Within DFT-PBEsol, neutral antisite Co on the Ir sublattice (Co$_\text{Ir}$) in hexagonal IrCo$_{3}$ (P-6m2, hexagonal) (36-atom cell, Co-rich) is found to have a ΔE$_{f}$ of -0.16 eV.

As measured, Mg0.5Zn0.5O (alloy, P63mc) has a band gap of 4.5 eV (film). trigonal ordered Mg$_{0.5}$Zn$_{0.5}$O(11-20) (P3m1, trigonal) (4.9 Å film) was studied in DFT-r2SCAN, where its calculated minimum vertical band gap equals 2.740 eV.

Within RPBE, the (110) surface of zinc-blende GaBi (F-43m) (9.0 Å film) (remark: doubtful: it includes the strain energy of another functional's geometry) is found to have a surface energy of 0.20 J m-2.

SnZnSe2 (R3m) was studied in PBEsol+D3, where its C$_{33}$ equals 63.01 GPa, its C$_{44}$ equals 10.68 GPa and its polycrystalline Poisson's ratio ν (Hill average) equals 0.320.

HfZrCl8 (P2) was studied in PBE+D3(BJ) (remark: doubtful), where its average volume per atom equals 27.4 Å^3/atom.

Vanadium on the Ta site in cubic TaMoCo$_{4}$ (F-43m, cubic) (1 in 4) was studied in DFT-PBEsol, where its lattice parameter a equals 6.556 Å, its mean distance between the dopant and its 16 nearest neighbours equals 2.710 Å and its relative variation of the volume per atom equals -1.142 %.

Within AM05, tetragonal ScVMnCo(110) (P4mm, tetragonal) (4.1 Å film) (remark: doubtful: it includes the strain energy of another functional's geometry) is found to have a surface energy of 2.22 J m-2.

AlB2P3 (Cmc21) was studied in vdW-DF2, where its average volume per atom equals 15.4 Å^3/atom.

Experiment gives InAs (F-43m) an ionisation energy of 5.3 eV (photoemission threshold). 2H-InAs(11-20) (4.3 Å film) was studied in HSEsol, where its VBM depth below vacuum equals 5.80 eV.

Zn on the In site (Zn$_\text{In}$) (site 2 of 3) in orthorhombic In$_{5}$AlAs$_{4}$P$_{2}$ (Pmm2, orthorhombic) (1 in 10) was studied in DFT-PBEsol, where its calculated E$_{LUMO}$ − E$_{HOMO}$ equals 0.000 eV.

Cu on the Pd site (Cu$_\text{Pd}$) in cubic PdSe$_{2}$ (Pa-3, cubic) (1 in 8) was studied in DFT-r2SCAN, where its lattice parameter a equals 6.225 Å, its mean distance between the dopant and its 6 nearest neighbours equals 2.611 Å and its relative variation of the volume per atom equals -0.555 %.

Within DFT (LDA), tetragonal NiCuAl$_{2}$(110) (P4/mmm, tetragonal) (6.2 Å film) is found to have an electron work function of 4.80 eV.

monoclinic Ni$_{3}$In$_{2}$Bi$_{2}$(001) (C2/m, monoclinic) (10.2 Å film) was studied in DFT-r2SCAN, where its mean nearest-neighbor separation equals 2.587 Å, its slab thickness between the outermost nuclei equals 8.062 Å and its separation of the closest pair of atoms equals 2.556 Å.

Within PET-OMat-S (machine-learned potential), tetragonal TeSe (P4/mmm, tetragonal) is found to have an average volume per atom of 27.8 Å^3/atom.

monoclinic Fe$_{5}$Co$_{2}$Ni$_{3}$ (P2/m, monoclinic) was studied in DFT-PBEsol, where its average volume per atom equals 10.8 Å^3/atom.

Within DFT-r2SCAN, Cl substituting for O in InAlO3 (R-3) (1 in 24) is found to have a lattice parameter a of 5.171 Å, a c-axis lattice parameter of 14.32 Å, a mean distance between the dopant and its 3 nearest neighbours of 2.346 Å and a relative variation of the volume per atom of 4.229 %.

Within DFT-PBE, a film with its surfaces parallel to the (110) planes of CdTe (about 9 Å thick, with S for the outermost Te) is found to have a mean nearest-neighbor separation of 2.624 Å, a geometric thickness (center to center of the outermost atoms) of 6.597 Å and a substituent–host nearest-neighbor distance in the film of 2.537 Å.

trigonal TiMoN$_{2}$(10-10) (P-3m1, trigonal) (7.4 Å film) was studied in DFT-PBE, where its near-Fermi-level density of states (DOS, window half-width ≈ 0.2 eV) equals 0.577 states/eV per atom.

In experiments on bulk In0.8Ga0.2P (alloy, F-43m), the band gap is 1.54 eV (single crystal, 300 K, direct, absorption). Within DFT-HSE06, rhombohedral ordered In$_{0.8}$Ga$_{0.2}$P(11-20) (R3m, rhombohedral) (8.3 Å film) is found to have a calculated band gap E$_{g}$ of 1.99 eV.

Within DFT-PBEsol, tetragonal Cu$_{2}$AlN$_{2}$I (I-4m2, tetragonal) is found to have a near-Fermi-level density of states (DOS, window half-width ≈ 0.2 eV) of 0.259 states/eV per atom.

Within CHGNet 0.3.0 (machine-learned potential), the (10-10) surface of PdNi (R-3m) (5.3 Å film) is found to have a surface energy of 1.38 J m-2.

monoclinic ordered PdSi$_{0.5}$Ge$_{0.5}$(001) (P2$_{1}$, monoclinic) (10.7 Å film) was studied in DFT-PBE, where its electron work function equals 4.44 eV.

Within optB88-vdW, diamond-cubic Ge(001) (9.9 Å film, hydrogen-capped) is found to have a VBM depth below vacuum of 4.88 eV.

The (110) surface of CsTlClI (P4mm) (10.2 Å film) was studied in HSE06@PBE, where its calculated band gap E$_{g}$ equals 3.41 eV.

Within PET-MAD-S 1.6 (machine-learned potential), Sc3In2N5 (C2/m) is found to have an average volume per atom of 11.8 Å^3/atom.

orthorhombic ordered Ta$_{0.5}$Nb$_{0.5}$B (Amm2, orthorhombic) was studied in AM05 (remark: doubtful: it includes the strain energy of another functional's geometry), where its ΔH$_{f}$ equals -0.89 eV atom⁻¹.

Within DFT-PBE, Bi on the Sn site (Bi$_\text{Sn}$) (site 3 of 3) in monoclinic HfSn$_{3}$S$_{8}$ (Cm, monoclinic) (1 in 6) (remark: doubtful: the moment doesn't fit the electron count, so bands are partly filled on this k-mesh) is found to have a total magnetization of the cell of 0.671 μ_B and a largest atomic spin magnetic moment of 0.100 μ_B.

trigonal Ga$_{2}$CO(11-20) (P3m1, trigonal) (9.9 Å film) was studied in PW91, where its near-Fermi-level density of states (DOS, window half-width ≈ 0.2 eV) equals 0.081 states/eV per atom.

NaLiH2 (P4/mmm) was studied in DFT (LDA) (remark: doubtful: it includes the strain energy of another functional's geometry), where its mixing energy relative to NaH and LiH in the Fm-3m structure equals 66.61 meV atom⁻¹.

The (010) surface of K4HfCS6 (Imm2) (5.7 Å film) was studied in rSCAN, where its CBM depth below vacuum equals 2.05 eV.

Within DFT-PBE, cubic ordered Cs$_{0.5}$Rb$_{0.5}$(110) (Pm-3m, cubic) (8.1 Å film) is found to have a surface energy of 0.07 J m-2.

monoclinic GeHf$_{5}$N$_{8}$ (Pm, monoclinic) was studied in HSE06@PBE, where its calculated widest band gap in the vicinity of the Fermi level equals 2.422 eV and its calculated E$_{LUMO}$ − E$_{HOMO}$ equals 2.422 eV.